Compound, Space group, Method, Volume per atom [A^3/atom], observed
CsPr(TeO3)2, P-3m1, r²SCAN+rVV10, 25.8, -
SrCa(O2)2, C2/m, r2SCAN, 13.9, -
SrFe2Si2, "I4/mmm, #139", r2SCAN, 17.3, -
LiYF4 (lithium yttrium fluoride), "I4_1/a, #88", r2SCAN, 11.9, volume = 11.93 Å³/atom (diffraction)
CuC4H4O4·H2O, "P-1, #2", r²SCAN+rVV10, 9.3, -
Hf2Zr2O, "P-3, #147", r2SCAN, 18.6, -
InAl2N3, "Cmc2_1, #36", r2SCAN, 11.9, -
Hf3Se, "Cmcm, #63", r2SCAN, 20.0, -